DFT results

V5Pt (Cmmm); DFT-PBEsol (remark: without LO-TO splitting); highest-frequency Γ mode without LO–TO splitting 296 cm-1
cubic Ba1 Mn1 O6 Sr1 W1 (F-43m); DFT-PBEsol; highest zone-center phonon frequency of the computed cell 792.1 cm-1; maximum local spin moment 4.006 Bohr magnetons
rhombohedral As1 B4 P1 Sb2 (R3m), -1% uniaxial strain along [11-20]; DFT-HSE06; volume 15 Å^3/atom
tetragonal Ag1 Co2 Mn1 N1 (P4/mmm); PBEsol+DMFT; theoretical band gap 0.0 eV
M'-type GdTaO4, +3% shear strain between [010] and [100]; DFT-r2SCAN; maximum local spin moment 6.928 Bohr magnetons; E_strained − E_unstrained 2.582 meV atom⁻¹; shearing stress (τ) 2.179 GPa
BaGa2O4 (C2); DFT-HSE06; volume 16 Å^3/atom
trigonal Cd3 Mg1 Te4 (P3m1); DFT-r2SCAN; formation energy -0.7 eV per atom
monoclinic Ba2 Cd2 Cu2 S5 (C2/m); DFT-PBEsol; theoretical Eg (direct) 1.185 eV; vs lab value: band gap 2.21 eV (UV-vis diffuse reflectance)
BeMg3S4 (Cm); DFT-HSE06; theoretical band gap 4.5 eV
VPd3 (Pm-3m), +1.6% biaxial strain in the (111) plane; DFT-HSE06 (remark: not the ground state); frequency of the lowest Γ-point optical mode (negative values denote imaginary frequencies) 108.6 cm-1
MgGa5 (R32); DFT-r2SCAN; N(E) within ~0.2 eV of EF 0.322 states/eV per atom; polarization-averaged intraband plasma energy 9.641 eV; basal-plane Drude plasma energy ħω_p 9.587 eV; ωp ∥ c 9.748 eV; mean ρ0 × λ over crystal directions 7.503 10⁻¹⁶ Ω m²; basal-plane ρλ 7.539 10⁻¹⁶ Ω m²
cubic Nb1 Ti1 V1 W1 (F-43m), +1.5% biaxial strain in the (001) plane, other dimensions held; PET-OMAD-S (machine-learned potential); E_strained − E_unstrained 7.666 meV atom⁻¹; direction-averaged in-plane stress σip (positive for tension) 5.151 GPa
tetragonal Mo3 Pt1 Rh2 (P4/mmm); DFT (LDA); theoretical band gap 0.0 eV
V2WMo (Fm-3m), at 1.5 GPa; LAK; volume 15 Å^3/atom
SnSi7 (Pmm2), on the lattice of GeSi7; DFT (LDA) (remark: doubtful: the gap is so narrow that the bands may be crossed or inverted); theoretical Eg (direct) 0.146 eV
orthorhombic Ge4 Se1 Te3 (Cmmm); PET-MAD-S 1.6 (machine-learned potential); frequency of the lowest Γ-point optical mode (negative values denote imaginary frequencies) -118.4 cm-1
ZrNbMoRu (F-43m); optB88-vdW; volume 17 Å^3/atom
cubic Nb1 V2 (Fd-3m); DFT (LDA); N(E) within ~0.2 eV of EF 1.418 states/eV per atom
rhombohedral Al3 As1 Ga1 Sb3 (R3m), -1.5% uniaxial strain along [1-100]; PET-OMat-S+D3(BJ) (machine-learned potential) (remark: without LO-TO splitting); highest-frequency Γ mode without LO–TO splitting 364 cm-1
orthorhombic As1 Ga1 In4 P4 (Imm2); DFT-PBEsol; formation energy -0.2 eV per atom
trigonal Ge1 Mo1 Si1 (P3212), at 9 GPa; rSCAN (remark: doubtful: the gap is so narrow that the bands may be crossed or inverted); theoretical band gap 0.1 eV
tetragonal Ca1 Co2 Si2 (I4/mmm); DFT-HSE06; N(E) within ~0.4 eV of EF 0.228 states/eV per atom
SrAu2Te2 (P-3m1); optPBE-vdW; formation energy -0.7 eV per atom
rhombohedral perovskite BiAlO3; r2SCAN+D3(BJ); volume 11 Å^3/atom